When B4N2PSb (Cm, no. 8) is calculated with r2SCAN+rVV10, the atomic volume is 11 Å³/atom. When GaZr4B (P4/mcc, no. 124) (with the lattice vectors of Ta4GaB) is calculated with BLYP, the calculated bandgap energy is 0.0 eV. We ran PBEsol on scandium orthoniobate (Cmmm, no. 65) (+1.6% uniaxial strain parallel to [100]) and found that its atomic volume is 12 Å³/atom. We ran SevenNet-0 (machine-learned potential) on InAg2Cu3 (C2, no. 5) (remark: doubtful: it relaxed to a cell whose proportions differ from the given one's by over 8%) and found that its bulk modulus K is 100 GPa. When C6H10O3 (P3_2, no. 145) (under 8 GPa pressure) is calculated with r2SCAN+D3(BJ), the lattice parameter a is 8.662 Å, the unit-cell edge length c is 5.615 Å, the ρ_calc is 1.777 g/cm³, the average nearest-neighbour interatomic distance is 1.122 Å, the shortest center-to-vertex distance in the O coordination polyhedron is 0.983 Å and the maximum first-shell bond length around oxygen is 1.452 Å. In the lab, C6H10O3 (P32) at ambient pressure shows a = 9.834, c = 5.995 Å (180 K, diffraction). We ran PBEsol on CdCr2TiO6 (R3) and found that its bulk modulus K is 201 GPa. When InAlSe2 (Cm) is calculated with PET-OMAD-S (machine-learned potential), the formation energy from the elements is -0.6 eV/atom. When Co6ZrP4 (P-6m2, no. 187) (under biaxial strain of -1.2% in the (10-10) plane) is calculated with MS0, the calculated bandgap energy is 0.0 eV. We ran r2SCAN on GaAuPdBa (R3m, no. 160) and found that its Debye temperature ΘD from the average sound velocity is 180.1 K. We ran PBEsol on HfZnO3 (R-3, no. 148) and found that its effective mass of electrons is 0.39 m₀. We ran PET-MAD-S 1.6 (machine-learned potential) on Pb2Au2ScY (P3m1, no. 156) and found that its bulk modulus K is 73 GPa. When C3H9Br2IO (C2/c, no. 15) is calculated with BEEF-vdW (remark: doubtful), the hole effective mass (harmonic mean over directions) is 2.335 m₀.